Computed values

## Na2ZnGe2Se6 (I4/mcm)
r²SCAN results
lattice constant a: 7.872 Å
lattice constant c: 18.874 Å
measured: a = 7.757, c = 18.734 Å (293 K, diffraction)

## rocksalt BaS (Fm-3m, No. 225)
BEEF-vdW, with its ensemble's spread results
formation energy: -2.23 eV per atom
measured: formation enthalpy -459 kJ/mol, or -2.38 eV/atom (298 K, thermochemical tables)